Formula; Symmetry; Case; Method; Remark; Result; observed
orthorhombic ZnTbCsSe3(100) surface; Cmcm; atoms: as cut; band alignment in G0W0 (on r²SCAN's bands); 4f levels left out; "ionization energy (G0W0) 5.82 eV; electron affinity χ at the G_0W_0 level 2.03 eV"; -
tetragonal In3Ru; P42/mnm; -; HSE06+D3; -; ΔHf -0.27 eV atom⁻¹; -
orthorhombic CuCa; Pnma; no spin; r²SCAN+rVV10; -; ΔHf -0.08 eV atom⁻¹; -
tetragonal La2Si; I4/mmm; -; r2SCAN; -; "ρ 6.01 g/cc; cohesive energy (E_coh) 4.66 eV atom⁻¹; D(EF) 0.487 per eV per atom"; -
hexagonal Lu2CTe(10-12) surface; P63/mmc; -; r²SCAN+rVV10; -; WF 3.07 eV; -
monoclinic Sn5S6(110) surface; C2/m; -; r²SCAN+rVV10; -; WF 4.60 eV; -
monoclinic TaHfSe4; C2/m; -; r²SCAN+D4; -; "ρ 7.81 g/cc; E_compound − E_competing phases 48 meV atom⁻¹; D(EF) 0.34 per eV per atom"; -
hexagonal Sn3AlZr5(10-10) surface; P63/mcm; -; r2SCAN; -; WF 4.28 eV; -
triclinic Bi16ZrO40S7(1-21) surface; P1; -; r2SCAN; perhaps lowered by a distortion; surface formation energy 0.42 J m⁻²; -
tetragonal AlCdAgTe3; P-4; -; HSE06; -; computed E_gap 1.74 eV; -
monoclinic Bi2Pb2AuPd3(001) surface; Cm; -; RPA, on RPBE's structures; -; "RPA adsorption energy of H -0.01 eV; RPA adsorption energy of CO -0.50 eV; RPA adsorption energy of H relative to that of CO 0.49 eV"; -
antiperovskite CuMn3N; Pm-3m; -; r2SCAN; -; "energy gain of noncollinear order over the lowest collinear state 44.8 meV per magnetic atom; frozen-geometry noncollinear (NCL) energy gain 43.1 meV per magnetic atom; noncoplanar stabilization energy relative to the most stable coplanar or collinear spin configuration 13.5 meV per magnetic atom; energy gain ΔE of the lowest spin order identified, collinear or noncollinear, vs. the candidate's own order 44.8 meV per magnetic atom; angle between the closest noncollinear magnetic moments 85 deg; net magnetic moment per magnetic atom with unconstrained spin directions 2.10 μB"; -
cubic Au2TiMg; Fm-3m; -; r2SCAN; -; bulk modulus 129 GPa; -
triclinic ZrBiO4; P-1; -; r2SCAN; -; "ε_STH − ε_VBM 1.06 eV; self-trapped hole (STH) binding energy 0.438 eV"; -
wurtz-stannite SnCdLi2S4; -; -; G0W0 with spin-orbit coupling; -; computed E_gap 3.65 eV; band gap = 3.26 eV (powder, diffuse reflectance)
rhombohedral Ge2Te3; R-3; -; r²SCAN+rVV10; -; bulk modulus 14 GPa; -
monoclinic Y4C2I5; C2/m; -; r²SCAN+rVV10; -; magnetic moment per atom 0.00 μ_B/atom; -
orthorhombic Zn2AgBO4; Pmn21; -; HSE06; -; ΔHf -1.55 eV atom⁻¹; -
Zr2Ti3Sn5O15; Pmm2; -; HSE06; -; computed E_gap 2.27 eV; -
rhombohedral Co2Fe3; R-3m; -; r2SCAN; -; ΔHf -0.16 eV atom⁻¹; -
Mn5Co3; Im-3m; -; r2SCAN; -; "max. atomic moment 3.31 μB; volume magnetization μ0M 1.67 T; spin polarization ratio at the Fermi energy (absolute value) 46 %; energy gain of the FM state over the most stable alternative spin configuration -183 meV per magnetic atom"; -
Hf4BN3; Pm-3m; (100) surface; RPBE; on the Hf2BN side of (100), next to B and Hf; "dissociative adsorption barrier of gas-phase H2 (RPBE) 0.45 eV; DFT-RPBE transition state energy for dissociative chemisorption of H2 0.45 eV; RPBE energy of H2 fragments coadsorbed on neighboring sites 0.23 eV"; -
monoclinic In2PbS4; C2/m; -; HSE06; -; computed E_gap 1.46 eV; -
In18VMo2O36; P1; -; r2SCAN; -; "ρ 6.85 g/cc; E_compound − E_competing phases 59 meV atom⁻¹; cohesive energy (E_coh) 4.69 eV atom⁻¹"; -
rhombohedral GaCoFe3(10-14) surface; R-3m; -; r2SCAN; -; surface formation energy 2.41 J m⁻²; -
tetragonal PdCoZr4; I422; -; r2SCAN; -; "G-modulus 17 GPa; Young's modulus (Y) 50 GPa"; -
cubic AlPt2Ca3; Fd-3m; -; r2SCAN; -; ΔHf -0.76 eV atom⁻¹; -
HgIn2SiAs4; I-42m; -; HSE06+D3; -; magnetic moment per atom 0.00 μ_B/atom; -
rhombohedral BiFe53; R32; -; r2SCAN; -; ΔHf 0.16 eV atom⁻¹; -
tetragonal Mg11Ba(211) surface; I41/amd; -; r2SCAN; -; surface formation energy 0.77 J m⁻²; -
tetragonal Ga2GeS; I-42d; -; r²SCAN, without spin-orbit coupling, averaged at 300 K, over all directions; -; ⟨mh*⟩ 0.75 m_0; -
spinel Y2CdSe4; Fd-3m; -; HSE06; -; "computed minimum direct energy gap 1.49 eV; computed band-gap energy (incl. SOC) 1.34 eV; ρ 4.98 g/cc; E_compound − E_competing phases 5 meV atom⁻¹"; -